DFT results

compound	space group	system	functional	remark	result	experiment
Ba2MgUO6 (barium magnesium uranium oxide)	No. 225	ε_biax = +3% in the (111) plane, all other strains zero	r²SCANh	-	calculated smallest valence-to-conduction band gap at the same k-point 3.296 eV	-
ordered Mg0.4Hg0.6Se0.2S0.2Te0.6	No. 20	-	TPSSh	-	calculated smallest valence-to-conduction band gap at the same k-point 0.898 eV	-
ordered Sn0.5Ge0.5Se0.125S0.125Te0.75	No. 6	(001) in-plane biaxial strain of +2%	r²SCAN	-	calculated smallest valence-to-conduction band gap at the same k-point 0.457 eV	-
C26H26Br2N2Se3	No. 2	-	PBEsol+D3(BJ)	-	calculated smallest valence-to-conduction band gap at the same k-point 0.880 eV	-
ordered Hf0.75Ti0.25S2	-	two-dimensional crystal	HISS	-	calculated smallest valence-to-conduction band gap at the same k-point 1.992 eV	-
C2H4P4	No. 9	at 1.5 gigapascals	HSE06+D3	-	calculated smallest valence-to-conduction band gap at the same k-point 2.273 eV	-
GeBiSbTe4	-	two-dimensional crystal, +3.6% in-plane biaxial strain	HSE	-	calculated smallest valence-to-conduction band gap at the same k-point 0.577 eV; strain energy 17.70 meV/atom; average in-plane stress (tensile positive) 3.296 N/m	-
C3H9ClSn	No. 11	at 2 gigapascals	rVV10	-	calculated smallest valence-to-conduction band gap at the same k-point 4.462 eV	-
ordered ZnS0.5Te0.5	No. 122	-	r²SCAN	-	calculated smallest valence-to-conduction band gap at the same k-point 2.006 eV	-
C10H10Cl4N2Pt	No. 12	at 3 gigapascals	rVV10	-	calculated smallest valence-to-conduction band gap at the same k-point 0.899 eV	-
Ba2Sc2O5 (barium scandium oxide)	No. 123	at 6 gigapascals	HSE	doubtful: two programs disagree under PBEsol	calculated smallest valence-to-conduction band gap at the same k-point 3.043 eV	-
Rb5AgO2Se	No. 123	-	GW (G0W0 from PBE)	-	calculated smallest valence-to-conduction band gap at the same k-point 2.589 eV	-
PbMgS2 (lead magnesium sulfide)	No. 59	-	HSE	-	calculated smallest valence-to-conduction band gap at the same k-point 2.496 eV	-
ordered In0.6Sc0.4N	No. 12	under uniaxial strain of +3% in the [001] direction, other dimensions fixed	DFT-LDA	-	calculated smallest valence-to-conduction band gap at the same k-point 1.349 eV	-
selenium dioxide	No. 1	-	optB88-vdW	-	calculated smallest valence-to-conduction band gap at the same k-point 2.604 eV	-
Cs5AuO2Se	P4/mmm	on the lattice of Cs5AuO2Te	r²SCAN	-	calculated smallest valence-to-conduction band gap at the same k-point 1.474 eV	-
Hf2ZrSe6 (hafnium zirconium selenide)	No. 148	-	HSE06+D3	-	calculated smallest valence-to-conduction band gap at the same k-point 1.868 eV	-
PbTi2GeO6	No. 225	at 8 gigapascals	evGW@r²SCAN	-	calculated smallest valence-to-conduction band gap at the same k-point 3.493 eV	-
AuNCO	Pm	on the lattice of AgNCO	r²SCAN50	-	calculated smallest valence-to-conduction band gap at the same k-point 3.916 eV; median energy of optical excitations 7.547 eV	-
Pb2YNbO6 (lead yttrium niobium oxide)	No. 12	-	vdW-DF-cx	-	calculated smallest valence-to-conduction band gap at the same k-point 2.149 eV	-
CFN	No. 107	at 4 gigapascals	HISS	-	calculated smallest valence-to-conduction band gap at the same k-point 9.130 eV	-
RbInAsH	No. 186	-	DD-r²SCANH	-	calculated smallest valence-to-conduction band gap at the same k-point 1.563 eV	-
pyrolusite (manganese dioxide)	-	ε_biax = +1.5% in the (001) plane, all other strains zero	HISS	-	calculated smallest valence-to-conduction band gap at the same k-point 2.348 eV; largest single-site spin moment (m_max) 2.598 μ_B	unstrained MnO2 (P42/mnm): ordered moment = 2.34 μB (for Mn); unstrained MnO2 (β, P42/mnm): band gap = 0.26 eV
BaSi2	P4332	+1.2% biaxial strain in the (001) plane	evGW@r²SCAN	doubtful	calculated smallest valence-to-conduction band gap at the same k-point 0.322 eV	BaSi2 (Pnma): smallest direct gap = 1.39 eV (film, 500 nm, 295 K, direct absorption edge from photocurrent spectrum)
NaHf2N3 (sodium hafnium nitride)	No. 164	-	DD-PBE0	-	calculated smallest valence-to-conduction band gap at the same k-point 3.623 eV	-
Mg3SnSi2O8	No. 12	ε_biax = +2% in the (100) plane, all other strains zero	GW (G0W0 from HSE06)	-	calculated smallest valence-to-conduction band gap at the same k-point 4.655 eV	-
Pb2SnTiO6 (lead tin titanium oxide)	No. 225	-	HSEsol	-	calculated smallest valence-to-conduction band gap at the same k-point 3.676 eV	-
ordered PbS0.5Se0.5	-	two-dimensional crystal, -0.8% in-plane biaxial strain	HSEsol	-	calculated smallest valence-to-conduction band gap at the same k-point 1.779 eV	-
ordered In0.5Al0.5As0.25Sb0.75	No. 42	-	BEEF-vdW	doubtful: the gap is so narrow that the bands may be crossed or inverted	calculated smallest valence-to-conduction band gap at the same k-point 0.135 eV	-
MgAl10O16 (magnesium aluminum oxide)	No. 160	under uniaxial strain of +1.6% in the [1-100] direction, other dimensions fixed	PBE0	-	calculated smallest valence-to-conduction band gap at the same k-point 7.317 eV	-
zinc tin antimonide	No. 122	uniaxial strain ε = -1.5% along [100]	HISS	-	calculated smallest valence-to-conduction band gap at the same k-point 0.853 eV; strain energy 1.171 meV/atom; applied uniaxial stress (σ > 0 for tension) -0.797 GPa	unstrained ZnSnSb2 (chalcopyrite, I-42d): band gap = 0.4 eV
GeSb6S10	No. 166	(0001) in-plane biaxial strain of +1.5%	HSE	-	calculated smallest valence-to-conduction band gap at the same k-point 0.781 eV	-